When CrAu2Ni (space group I-4m2) (-1.2% uniaxial strain along [110]) is calculated with DFT-PBEsol, the lattice constant a is 3.803 Å, the lattice constant c is 7.949 Å, the density is 14.58 g/cm³, the mean distance to the nearest neighbour is 2.672 Å, the shortest distance from Au to its first shell of neighbours is 2.672 Å and the longest distance from Au to its first shell of neighbours is 2.750 Å.

We ran DFT-r2SCAN on Co3NiSi8 (space group Cmmm) (biaxial ε_∥ = -0.8%, (001) plane) and found that its lattice constant a is 7.474 Å, its lattice constant b is 10.56 Å, its lattice constant c is 3.784 Å, its density is 5.117 g/cm³, its mean distance to the nearest neighbour is 2.284 Å and its shortest distance from Co to its first shell of neighbours is 2.277 Å.

We ran DFT-HSE06 on triberyllium dinitride (space group P63/mmc) (biaxial ε_∥ = +1.5%, (0001) plane) and found that its lattice constant a is 2.872 Å, its lattice constant c is 9.652 Å, its density is 2.651 g/cm³, its mean distance to the nearest neighbour is 1.691 Å, its shortest distance from N to its first shell of neighbours is 1.658 Å and its longest distance from N to its first shell of neighbours is 1.822 Å. When unstrained Be3N2 (hexagonal high-temperature form, P63/mmc) is measured, a = 2.841, c = 9.693 Å. When unstrained Be3N2 (β, hexagonal, P63/mmc) is measured, the density is 2.71 g/cm³ (theoretical (X-ray) density).

When NTe (space group Cmcm) (relaxed from Cmcm) is calculated with r2SCAN+rVV10, the lattice constant a is 3.359 Å, the lattice constant b is 10.62 Å and the density is 6.249 g/cm³.

When NiAgI4 (space group C2) is calculated with DFT-PBEsol, the lattice constant a is 8.538 Å, the lattice constant b is 10.97 Å, the lattice constant c is 6.008 Å, the density is 5.563 g/cm³, the mean distance to the nearest neighbour is 2.511 Å and the β of the conventional cell is 134.3 °.

When Ga5FeRu4 (space group P4/mmm) is calculated with DFT-r2SCAN, the lattice constant a is 3.040 Å, the lattice constant c is 14.50 Å, the density is 10.02 g/cm³ and the mean distance to the nearest neighbour is 2.574 Å.

When hexagonal cadmium(II) selenide is calculated with DFT-HSE06, the lattice constant a is 4.348 Å, the lattice constant c is 7.088 Å, the density is 5.478 g/cm³, the mean distance to the nearest neighbour is 2.659 Å, the shortest distance from Se to its first shell of neighbours is 2.659 Å and the longest distance from Se to its first shell of neighbours is 2.665 Å. Experimentally, CdSe (P63mc) has a = 4.3, c = 7.007 Å (wurtzite) and a density of 5.67 g/cm³ (hexagonal).

We ran DFT-r2SCAN on Hf3ZrPd4Ge4 (space group Cm) (-1% uniaxial strain along [100]) and found that its lattice constant a is 15.06 Å, its lattice constant b is 4.288 Å, its lattice constant c is 7.396 Å, its density is 10.66 g/cm³, its mean distance to the nearest neighbour is 2.609 Å and its shortest distance from Hf to its first shell of neighbours is 2.714 Å.

We ran DFT-r2SCAN on WY6O12 (space group R-3) (at a pressure of 12 GPa) and found that its lattice constant a is 9.558 Å, its lattice constant c is 9.120 Å, its density is 6.278 g/cm³, its mean distance to the nearest neighbour is 2.062 Å, its shortest distance from W to its first shell of neighbours is 1.922 Å and its longest distance from W to its first shell of neighbours is 1.922 Å. In experiments on WY6O12 (Fm-3m) at ambient pressure, the density is 6000 kg/m³, or 6 g/cm³. In experiments on WY6O12 (R-3) at ambient pressure, a = 9.751, c = 9.309 Å (diffraction).

When AlGa4As5 (space group I-4) is calculated with DFT-r2SCAN, the lattice constant a is 8.965 Å, the lattice constant c is 5.669 Å, the density is 4.961 g/cm³, the mean distance to the nearest neighbour is 2.454 Å, the shortest distance from Al to its first shell of neighbours is 2.454 Å and the longest distance from Al to its first shell of neighbours is 2.454 Å.

We ran DFT-r2SCAN on CrW3Ta2N6 (space group C2/m) and found that its lattice constant a is 14.76 Å, its lattice constant b is 2.857 Å, its lattice constant c is 5.721 Å, its density is 14.45 g/cm³, its mean distance to the nearest neighbour is 2.150 Å and its β of the conventional cell is 90.04 °.

When Tl2VF4 (space group I4/mmm) is calculated with DFT-r2SCAN, the lattice constant a is 4.138 Å, the lattice constant c is 13.95 Å, the density is 7.448 g/cm³, the mean distance to the nearest neighbour is 2.277 Å, the shortest distance from V to its first shell of neighbours is 2.069 Å and the longest distance from V to its first shell of neighbours is 2.070 Å.